Formula	Space group	System	Functional	Remark	Result	experiment
Cu2GeSe3 (copper germanium selenide)	Cmc2_1, orthorhombic	-1.5% biaxial strain in the (010) plane	HSE06	-	volume 22 Å³/atom	unstrained Cu2GeSe3 (Cc): volume = 21.48 Å³/atom (293 K, diffraction)
InGa3N3Sb	Cm, monoclinic	+1.2% biaxial strain in the (001) plane	AM05	doubtful	density of states within about 0.2 eV of the Fermi level 0.153 states/eV per atom; energy relative to the unstrained cell 1.344 meV/atom	-
Mn3Si (trimanganese silicide)	Pm-3n, cubic	-	PET-OMat-S (machine-learned potential)	-	volume 11 Å³/atom	Mn3Si (Fm-3m): volume = 11.71 Å³/atom (diffraction)
HfPt3Si4	Pm, monoclinic	on the lattice of HfNi3Si4	r²SCAN	-	density of states within about 0.2 eV of the Fermi level 0.254 states/eV per atom	-
HfTa4	Fmmm, orthorhombic	-	r²SCAN	-	theoretical band gap 0.0 eV	-
Ti7Fe4Co2	C2/m, monoclinic	-	BEEF-vdW	-	magnetic moment 0.3 μB/atom	-
LiS	P63/mmc	+3% biaxial strain in the (0001) plane	TPSS	-	hole mass (harmonic mean over directions) 0.907 m_e	-
AlPTe2Se2	P1, triclinic	-	AFQMC	-	cohesive energy 3.127 eV/atom	-